PbGeO4 [Cmmm]
functional: PBEsol
remark: doubtful: it includes the strain energy of another functional's geometry
formation energy: -1.24 eV per atom

Co3Pd2Ge2Si3 [Cmmm]
functional: PBEsol
formation energy: -0.29 eV per atom

rutile GeO2
functional: PBE
remark: doubtful
formation energy: -1.59 eV per atom
experimental value: formation enthalpy -580.1 kJ/mol (298.15 K)

AuNiSn2 [P-6m2]
functional: LDA
remark: doubtful: it includes the strain energy of another functional's geometry
formation energy: -0.23 eV per atom